tetragonal ZnGa2S4 (P-42m, #111)
functional: r2SCAN meta-GGA
volume per atom: 20.7 A^3/atom

RbNa2P (Fm-3m)
functional: r²SCAN+rVV10
volume per atom: 24.3 A^3/atom

cubic Sr2Si (Fm-3m)
functional: r2SCAN meta-GGA
volume per atom: 37.0 A^3/atom
experiment: Sr2Si (Pnma): volume = 33.35 Å³/atom (diffraction)

tetragonal Sr16Fe16O47 (I4/mmm, #139)
functional: r²SCAN+U
volume per atom: 11.6 A^3/atom